DFT results

rock-salt yttrium nitride [Fm-3m], -0.75% uniaxial strain parallel to [001] by DFT (r2SCAN) -> volume 14.6 Å³/atom; vs experiment: unstrained YN (Fm-3m): volume 14.50 Å³/atom (diffraction)